DFT results

With r2SCAN, we obtain for Li2ZnBr2Cl2 in Cmm2 a mean atomic volume of 25.0 Å³ per atom.

With r2SCAN, we obtain for tetragonal AgIn₄AlSe₈ in P4̄2m, no. 111 a mean atomic volume of 28.5 Å³ per atom.

Calculations on tetragonal SrTiPt₂Ga in I4̄m2, no. 119 (-1.5% biaxial strain in the (001) plane) with PET-OMAD-S (machine-learned potential) yield a mean atomic volume of 19.5 Å³ per atom.

With r²SCAN+SOC, we obtain for orthorhombic BaSrPdAg in Amm2, no. 38 (-2% biaxial strain in the (001) plane) a mean atomic volume of 30.7 Å³ per atom.

Calculations on cubic LuIr₄Au in F4̄3m, no. 216 with MACE-MPA-0 (machine-learned potential) yield a mean atomic volume of 17.0 Å³ per atom.

With r²SCAN+D3(BJ), we obtain for Nb3MoS8 in R3m (+1.5% biaxial strain in the (0001) plane) a mean atomic volume of 19.4 Å³ per atom.

With CAM-B3LYP, we obtain for rhombohedral LuScB₂O₆ in R3̄, no. 148 (-0.5% uniaxial strain along [0001]) a mean atomic volume of 10.7 Å³ per atom.

Calculations on SO2 in Aea2 with LDA yield a mean atomic volume of 14.7 Å³ per atom. In experiments on SO2 (Aea2), the volume is 18.45 Å³/atom (143 K, diffraction).

Calculations on monoclinic ScGe₂InSeS₄ in Cm, no. 8 with r2SCAN yield a mean atomic volume of 22.3 Å³ per atom.

With Stillinger-Weber (force field), we obtain for zinc-blende HgTe a mean atomic volume of 33.7 Å³ per atom. As measured, HgTe (F-43m) has a volume of 33.50 Å³/atom (diffraction).

Calculations on cubic Cr₇Ge in Pm3̄, no. 200 (+1% biaxial strain in the (001) plane) with PBEsol yield a mean atomic volume of 11.7 Å³ per atom.

With PBEsol, we obtain for rhombohedral V₂W₃ in R3̄m, no. 166 a mean atomic volume of 14.5 Å³ per atom.